Computed values

[r2SCAN] intermetallic HfBeZn (P63/mmc): mean atomic volume = 14.8 Å3/atom
[r2SCAN] LiLaTa2O7 (I-4m2): formation energy = -3.19 eV per atom
[r2SCAN] YTaO4 (yttrium tantalum oxide) (Cmc21) (remark: without LO-TO splitting): top zone-centre optical mode = 889 1/cm [measured: YTaO4 (C2/c): highest zone-centre phonon = 825 cm⁻¹ (powder, Raman at room temperature)]
[r2SCAN] intermetallic YZn2In (Fm-3m): mass density = 6.98 g/cm³, cohesive energy = 2.69 eV per atom, Fermi-level density of states = 0.229 per eV per atom
[an independent-particle absorption spectrum (r2SCAN, shifted to HSE06's gap)] CsSnF3 (Pm-3m): 589 nm birefringence = 0.000, refractive index at 589 nm = 2.02, calculated absorption onset offset E_onset − Eg = 0.01 eV
[PBEsol] ScRuSb (scandium ruthenium antimonide) (F-43m): mass density = 7.31 g/cm³, Fermi-level density of states = 1.33 per eV per atom
[r2SCAN] intermetallic YNiGa4 (Cmcm): total magnetic moment per atom = 0.00 μ_B/atom
[linear response in PBEsol] Li2H (R-3m): electron-phonon coupling strength = 0.50
[PBE] intermetallic Li2IrAl (Fm-3m): total magnetic moment per atom = 0.00 μ_B/atom
[HSE06] LiH (P63/mmc): calculated minimum direct energy gap = 4.03 eV
[PBEsol] Zr3N (zirconium nitride) (P6322): lowest principal resistivity ρ_min at 300 K (phonon scattering only) = 43.72 micro-ohm cm, electrical resistivity anisotropy ratio (max/min) = 1.33, phonon-limited electrical resistivity at 77 K from the Ziman formula = 7.77 micro-ohm cm, relative temperature coefficient of the electron-phonon resistivity, d(ln ρ)/dT, at 300 K = 0.37 % per K, Drude scattering time τ at 300 K = 16.2 fs, ħω_p (PBEsol) = 2.40 eV
[r2SCAN+rVV10] KGe5As5P2 (Pmc21) (remark: without LO-TO splitting): top zone-centre optical mode = 378 1/cm
[G0W0 with spin-orbit coupling] PbTeO3 (P21/m): calculated band gap Eg = 3.62 eV
[r2SCAN] Na4Cd3ZnF12 (sodium cadmium zinc fluoride) (R3): mass density = 4.39 g/cm³, E_hull (compound itself excluded from the hull) = 25 meV per atom, cohesive energy = 3.65 eV per atom
[r2SCAN+rVV10] Na6P2O5S3 (P1): total magnetic moment per atom = 0.00 μ_B/atom
[a fit to the RPA's screening (on r2SCAN's bands)] BaMg3S4 (barium magnesium sulfide) (Pm): inverse screening length μ = 1.17 Å⁻¹
[HSE06+D3] K2O (potassium oxide) (P63/mmc): total magnetic moment per atom = 0.00 μ_B/atom
[r2SCAN+rVV10] CsSnCl3 (cesium tin chloride) (R3c): average electron effective mass = 1.05 m_e
[PBEsol, at 300 K with vibrations] LaRu4Sb12 (lanthanum ruthenium antimonide) (Im-3): V(300 K) from PBEsol including phonons = 23.61 Å3/atom
[r2SCAN] Ti3O4F4 (Cmmm) (remark: without LO-TO splitting): top zone-centre optical mode = 976 1/cm
[r2SCAN] RbNaSiO3 (Aea2): static dielectric constant = 6.5
[r2SCAN] Sr2CdZnO4 (Cm): calculated band gap Eg = 1.70 eV
[r2SCAN] CaWN3 (calcium tungsten nitride) (P1): mean atomic volume = 13.5 Å3/atom
[PBEsol, from the optical spectrum] CaIrSb (calcium iridium antimonide) (F-43m), wavelength: 633, thickness: 10: intraband plasma energy ħω_p = 4.90 eV
[the Bethe-Salpeter equation (on r2SCAN's bands)] Rb2InBrCl2 (Immm): Bethe-Salpeter binding energy Eb of the first singlet exciton = 1.052 eV, energy of the first bright exciton relative to the lowest singlet exciton = 0.000 meV, splitting between the lowest singlet and the first non-dark singlet = 0.000 meV, first bright exciton's total oscillator strength = 4.23 per nm³, oscillator strength of the first bright exciton along its strongest polarization direction = 12.7 per nm³, exciton singlet–triplet splitting = 557.5 meV
[PBE] CuZnTeI (R3m): formation energy = -0.30 eV per atom
[r2SCAN] Li5AsS4Cl2 (Amm2): mass density = 2.24 g/cm³, E_hull (compound itself excluded from the hull) = 13 meV per atom, cohesive energy = 3.41 eV per atom
[PBEsol] PbBeGeO4 (Cc): total magnetic moment per atom = 0.00 μ_B/atom
[r2SCAN] FrV3O6(TeO3)2 (P63) (remark: without LO-TO splitting): top zone-centre optical mode = 962 1/cm
[r2SCAN] Rb6HCl3 (P3m1): lowest of the three principal plasma energies = 0.00 eV, solar absorptance of a flat surface = 64 %, LSPR quality factor −ε′/ε″ (λ = 633 nm) = 0.00, R(633 nm) = 18 %, reflectance contrast between polarisations at 633 nm = 50 points
[r2SCAN] RbK3Nb3SbO12 (R3m): mass density = 5.11 g/cm³, E_hull (compound itself excluded from the hull) = 19 meV per atom, cohesive energy = 5.46 eV per atom
[r2SCAN] intermetallic Ba4MgAg2Pb (I4/mmm): lowest optical phonon frequency at Γ = -48 1/cm, maximum phonon frequency ω_max at the Gamma point (no NAC) = 164 1/cm